DFT results

| formula | space group | case | theory | result | lab value |
|---|---|---|---|---|---|
| Na₃O₄P | P4̄3m, cubic | - | DFT-HSE06 | calculated band-gap energy 5.1 eV | - |
| Cs₂O₃V | Cmcm, orthorhombic | - | DFT-HSE06 | HSE06 band gap 3.35 eV | - |
| Cu₂Gd₂Mg | P4/mbm, tetragonal | - | DFT-r2SCAN | theoretical density 7.02 g cm⁻³; ΔE vs. competing phases -15 meV/atom; cohesive energy Ec 3.70 eV/atom; density of states at the Fermi level 0.75 per eV per atom | - |
| LiAlTe2 | P-4m2 | - | HSEsol | total magnetic moment per atom 0.0 μ_B/atom | - |
| Be₃CuMnZr | R3m, rhombohedral | - | DFT-r2SCAN | maximum local moment m_max 3.05 μB; Js 0.33 T; absolute value of the spin polarization at EF 100 %; min(E_non-FM) − EFM 145.9 meV per magnetic atom | - |
| LuB3O6 | R3 | - | DFT-PBE | theoretical density 6.16 g cm⁻³; cohesive energy Ec 6.76 eV/atom | - |
| CrO₄W | I4₁md, tetragonal | - | r²SCAN+U | cell volume per atom 11 Å^3/atom | - |
| α-CoV2O6 | C2/m | - | r²SCAN+U+rVV10 | cell volume per atom 11 Å^3/atom | CoV2O6 (C2): volume 11.12 Å³/atom (diffraction) |
| AgAsSr | P6₃/mmc, hexagonal | start: HSE06 | G0W0@HSE06 | lowest direct QP gap from one-shot GW starting from HSE06 0.38 eV; difference between the lowest direct and fundamental band gaps (E_dir − Eg) from G₀W₀ on top of HSE06 0.00 eV | - |
| Cl₄CsLi₃ | Cmcm, orthorhombic | - | DFT-r2SCAN | total magnetic moment per atom 0.0 μ_B/atom | - |
| Li₆SiZn₂ | P3̄m1, trigonal | - | DFT-PBE | calculated band-gap energy 0.0 eV | - |
| orthorhombic BaF2 | Pnma | - | DD-r²SCANH with spin-orbit coupling | offset of the lowest direct gap above the band gap computed with DD-r²SCANH 0.00 eV | - |
| CaIBr | I4/m | - | r²SCAN+rVV10 | formation energy from the elements -2.1 eV/atom | - |
| BeCoO₄Si | I2₁2₁2₁, orthorhombic | double counting: following, kelvin: 600 | PBEsol+DMFT at 600 K, paramagnetic | DMFT band gap in the paramagnetic phase 4.8 eV; largest long-lived local moment along one axis in paramagnetic DMFT 2.9 μB; largest equal-time local moment ⟨m_z²⟩^(1/2) from dynamical mean-field theory (DMFT) 2.90 μB | - |
| RbKNb2O6 | Cm | - | an optimally tuned hybrid with spin-orbit coupling | calculated band-gap energy 4.2 eV | - |
| CoCs₃H₆Na | R3̄m, rhombohedral | - | DFT-r2SCAN | total magnetic moment per atom 0.0 μ_B/atom | - |
| Co₂Cr₇In₂S₁₆ | R3m, rhombohedral | - | DFT-r2SCAN | cell volume per atom 19 Å^3/atom | - |
| Ba₂LaO₆Ta | R3̄, rhombohedral | - | DFT-HSE06 | cell volume per atom 16 Å^3/atom | - |
| Br₉Cs₃Mo₂ | P3̄m1, trigonal | - | r²SCAN+U | theoretical density 4.48 g cm⁻³; ΔE vs. competing phases 43 meV/atom | - |
| HLu₂O₆Ta | Pc, monoclinic | - | DFT-HSE06 | theoretical density 9.04 g cm⁻³; ΔE vs. competing phases 32 meV/atom | - |
| Fe₅LiS₈ | P4̄2m, tetragonal | - | DFT-r2SCAN | maximum local moment m_max 3.50 μB; Js 0.20 T; min(E_non-FM) − EFM -524.5 meV per magnetic atom | - |
| FFeHO | Pnma, orthorhombic | - | DFT-r2SCAN | maximum local moment m_max 3.40 μB; Js 0.00 T; min(E_non-FM) − EFM -12 meV per magnetic atom | - |
| cubic Cl₃KMn | - | - | r²SCAN+rVV10 | total magnetic moment per atom 0.0 μ_B/atom | - |
| monazite-type CaO₄S | - | - | evGW0 from r²SCAN | smallest direct gap from eigenvalue self-consistent GW0 10.17 eV | - |